NbO2(ClO2) (space group Pc); r2SCAN+rVV10; minimum optical vibrational frequency 46 1/cm; highest phonon frequency at Γ with the non-analytical term correction 919 1/cm; combined spectral width of the hyperbolic regions 605 1/cm; frequency of the softest polar mode 66 1/cm
PbBiO$_{2}$Cl (space group #63); r2SCAN; cell volume per atom 19.7 A^3/atom; vs expt.: volume 19.49 Å³/atom (diffraction)